First-principles data

Calculations on a (100) slab of MnNi2Cu [#139] (film 3.6 angstroms in thickness) with hybrid DFT (HSE06) yield a calculated E_g of 0.00 eV.
With HISS, we obtain for a (101) slab of HfAgGe2 [#129] (film 10.7 angstroms in thickness) a calculated E_g of 0.00 eV.
With HISS, we obtain for a (001) slab of LiCaAs [#62] (film 3.9 angstroms in thickness) a calculated E_g of 1.56 eV.
With hybrid DFT (HSE06), we obtain for CaPtZnAl2 [#107] a calculated E_g of 0.00 eV.
Calculations on a (010) slab of CaAg3Ga3 [#11] (film 10.9 angstroms in thickness) with HSE12s yield a calculated E_g of 0.00 eV.
Calculations on a nanosheet of ordered MoS1.5Te0.5 [#10] (3 ML) with r2SCAN+D3(BJ) yield a calculated E_g of 0.68 eV.
With hybrid DFT (HSE06), we obtain for In2AlAsSb2 [#1] a calculated E_g of 0.74 eV.
Calculations on Na2PtSe2 [#36] with DFT (r2SCAN) yield a calculated E_g of 1.13 eV.
With DFT (r2SCAN), we obtain for a (100) slab of SrPtGe3 [#107] (film 4.5 angstroms in thickness) a calculated E_g of 0.00 eV. Experimentally, bulk SrPtGe3 (BaNiSn3 type, I4mm) has a band gap of 0 eV (a metal, no gap).
Calculations on the (11-20) surface of LaTlSeTe [R3m] (4.5 Å film) with rSCAN yield a calculated E_g of 2.44 eV.
Calculations on a (0001) slab of delta-Y4Zr3O12 (film 8.8 angstroms in thickness) with DFT (PBEsol) yield a calculated E_g of 4.45 eV.
With DFT (PBEsol), we obtain for a (010) slab of SnGe2SeTe2 [#8] (film 8.3 angstroms in thickness) a calculated E_g of 0.29 eV.
With SCAN, we obtain for beta-MoNi4 a calculated E_g of 0.00 eV. Experimentally, it has a band gap of 0 eV (metallic, no gap).
Calculations on Ba3MgGe2 [#72] with hybrid DFT (HSE06) yield a calculated E_g of 0.48 eV.
Calculations on a (10-10) slab of MgCd3Zn2S6 [#157] (film 6.0 angstroms in thickness) with hybrid DFT (HSE06) yield a calculated E_g of 3.47 eV.
With rev-vdW-DF2, we obtain for the (110) surface of Sr2GeN2 [Cmce] (4.8 Å film) a calculated E_g of 0.99 eV.
Calculations on a (010) slab of HgZn2SSe2 [#44] (film 6.1 angstroms in thickness) with HISS yield a calculated E_g of 2.40 eV.
With HISS, we obtain for the (110) surface of Mo2RuCu [P4mm] (4.5 Å film) a calculated E_g of 0.00 eV.
Calculations on FeCuSb2Te2 [#26] with hybrid DFT (HSE06) (remark: not the ground state; doubtful) yield a calculated E_g of 0.34 eV.
With hybrid DFT (HSE06), we obtain for a (010) slab of RbBr2Cl [#8] (film 7.7 angstroms in thickness) a calculated E_g of 3.15 eV.
Calculations on the (100) surface of Hf2AlSi2 [Immm] (5.7 Å film) with hybrid DFT (HSE06) yield a calculated E_g of 0.00 eV.
With DFT (r2SCAN), we obtain for HfRh3Ge2 [#194] a calculated E_g of 0.00 eV.
With r2SCAN+SOC, we obtain for a (110) slab of ordered Mg0.8Zn0.2In [#123] (film 8.9 angstroms in thickness) a calculated E_g of 0.00 eV.
Calculations on the (010) surface of Hg3STe2 [Cmc21] (3.8 Å film) with hybrid DFT (HSE06) yield a calculated E_g of 1.67 eV.
With HISS, we obtain for a (010) slab of ordered In0.8Al0.2P0.4As0.6 [#8] (film 6.3 angstroms in thickness) a calculated E_g of 1.35 eV.
Calculations on a (311) slab of L12 PtCu3 (film 4.4 angstroms in thickness) with DFT (r2SCAN) yield a calculated E_g of 0.00 eV. In experiments on bulk PtCu3 (ordered L1_2, Pm-3m), the band gap is 0 eV (metallic, no gap).
With r2SCAN+D3(BJ), we obtain for a sheet of TiSn4Se10 [C2/m] (2 layers) a calculated E_g of 0.34 eV.
Calculations on CaCuAs [#187] with DFT (LDA) yield a calculated E_g of 0.00 eV.
With DFT (r2SCAN), we obtain for a (010) slab of IrCo5Al6 [#65] (film 12.1 angstroms in thickness) a calculated E_g of 0.00 eV.
With hybrid DFT (HSE06), we obtain for a (101) slab of K2SCl4Br2 [#87] (film 17.0 angstroms in thickness) a calculated E_g of 2.68 eV.
Calculations on a (010) slab of orthorhombic AgInSe2 (film 17.1 angstroms in thickness) with HSEsol yield a calculated E_g of 1.46 eV. As measured, bulk AgInSe2 (I-42d) has a band gap of 1.23 eV (approximate value).
Calculations on a (100) slab of SrO2 (ca. 10 Å thick, outermost oxygen exchanged for selenium) with HISS yield a calculated E_g of 3.23 eV.